Computed values

Calculations on Mn₃Fe₅ (R32) with MS-B86bl (remark: doubtful: it relaxed to a cell whose proportions differ from the given one's by over 8%) yield a theoretical energy gap of 0.00 eV. With r²SCAN-L, we obtain for MgTi₅ (P6̄m2) a theoretical energy gap of 0.00 eV. Calculations on Cd₅ZnSTe₅ (P3m1) with PBEsol (remark: without LO-TO splitting) yield a top zone-centre optical mode of 271 cm⁻¹. Calculations on FrLiHgS₂ (I4̄m2) (+1.5% shear deformation between [110] and [001]) with PBEsol (remark: doubtful) yield a static dielectric constant of 13.8. Calculations on TlSiP (R3m) with PET-MAD-S 1.6 (machine-learned potential) yield a formation energy from the elements of 0.15 eV/atom. Calculations on Rh3Ga (Pm-3m) with LDA (remark: without LO-TO splitting) yield a top zone-centre optical mode of 234 cm⁻¹. Calculations on HgZn₃SSe₃ (Cm) with HSE06 yield a formation energy from the elements of -0.73 eV/atom. With HSE06, we obtain for HfZrPdZn (P4mm) a theoretical energy gap of 0.00 eV. Calculations on NbWO₅ (Amm2) (lattice fixed to that of RuWO₅) with HISS+SOC yield a theoretical energy gap of 0.00 eV. Calculations on SnSe₂O₆ (P2₁/c) (+2.4% (100) biaxial strain, out-of-plane dimension fixed) with SevenNet-l3i5 (machine-learned potential) (remark: without LO-TO splitting) yield a top zone-centre optical mode of 823 cm⁻¹. Calculations on In2GaN2As (P3m1) (+1.5% shear strain between [1-100] and [11-20]) with r2SCAN yield a mean nearest-neighbor separation of 2.132 Å, a shortest bond length from In to its first coordination sphere of 2.168 Å and a d_max from In to its first coordination shell of 2.230 Å. Calculations on NaLiZnSe2 (P3m1) with PBEsol yield an average electron effective mass of 0.13 m_e. With r2SCAN, we obtain for Mg2Sc2Ag3Zn (P-4m2) a density of electronic states g(E) within roughly 0.2 eV on either side of the Fermi level of 0.589 states/eV per atom. With PBEsol, we obtain for K₃ClBr₂ (P3̄m1) a lowest optical-branch frequency at the BZ center (negative for an imaginary mode) of 56.51 cm⁻¹, a mean clamped-ion dielectric constant of 2.546, a polarization-averaged long-wavelength refractive index of 1.596 and a birefringence (n_e − n_o) of -0.003. Calculations on Mo5NbRh2 (P-4m2) with PBEsol (remark: without LO-TO splitting) yield a top zone-centre optical mode of 313 cm⁻¹. With r2SCAN, we obtain for NiCu₄ (I4/m) a density ρ of 9.290 g/cm^3, a mean nearest-neighbor separation of 2.499 Å, an a-axis lattice constant of 5.603 Å, a lattice constant c of 3.563 Å and a ⟨d⟩ from the Ni site to its 12 NNs of 2.508 Å. Calculations on LaBiAl2O6 (I4mm) with evGW@r²SCAN yield a theoretical energy gap of 5.05 eV. Calculations on In₃YSb₂S₆ (Cm) with PBEsol yield an incompressibility of 33 GPa. Calculations on Mg₄Pt₃AuGa₂ (C2) ((001) plane strained biaxially by +3%) with WC yield a mean atomic volume of 18.4 Å3/atom. With HSE06+D3, we obtain for ordered In₀.₅Ga₀.₅Se (P3m1) a mean atomic volume of 27.4 Å3/atom. With r²SCAN-L, we obtain for TiTaZrAl5 (P4/mmm) a formation energy from the elements of -0.38 eV/atom. Calculations on ScAgSe₂ (P3m1) with TPSSh yield a theoretical direct band gap of 2.194 eV. Calculations on SrSiN₂ (I4̄2d) with GW (G0W0@HSE06) yield a theoretical energy gap of 5.20 eV. In experiments on SrSiN2 (P21/c), the optical gap is 4.2 eV (roughly, at an unstated temperature). Calculations on Rb₂AgRhH₆ (P3̄m1) ((0001) plane strained biaxially by -3%) with r2SCAN yield a strain component in the direction normal to (0001) of 0.068 %. With PET-MAD-S 1.6 (machine-learned potential), we obtain for InGaB₂P₄ (Amm2) a mean atomic volume of 16.8 Å3/atom. Calculations on Mg₃BN₃ (P4/mmm) with MACE-MPA-0 (machine-learned potential) yield a mean atomic volume of 10.9 Å3/atom. Experiment gives Mg3BN3 (P63/mmc) a volume of 12.46 Å³/atom (diffraction). Calculations on Cs₂Pd₃Se₄ (Fmmm) with rev-vdW-DF2 yield a formation energy from the elements of -0.72 eV/atom. With HSE06, we obtain for Mg2Sc2Si2O (I4/mmm) a density of electronic states g(E) within roughly 0.2 eV on either side of the Fermi level of 0.052 states/eV per atom. Calculations on ordered In₀.₈Al₀.₂Sb (I4̄) with PBEsol yield an incompressibility of 44 GPa. Calculations on PbLaS₂F (P4/nmm) (lattice fixed to that of BaLaS₂F) with r2SCAN yield a lowest optical-branch frequency at the BZ center (negative for an imaginary mode) of -67.94 cm⁻¹. Calculations on Ti₃TaNb₂W₃Al₃ (Imm2) with N12 yield a theoretical energy gap of 0.00 eV. With HISS+SOC, we obtain for BaAu2Si2 (I4/mmm) a single-crystal elastic constant C33 of 157.5 GPa, a single-crystal elastic constant C44 of 67.21 GPa, a polycrystalline Poisson's ratio ν (Hill average) of 0.285, a polycrystalline P-wave velocity of 4.061 km s⁻¹, a S-wave velocity of the polycrystalline material of 2.227 km s⁻¹ and a Debye temperature (elastic) of 268.5 K.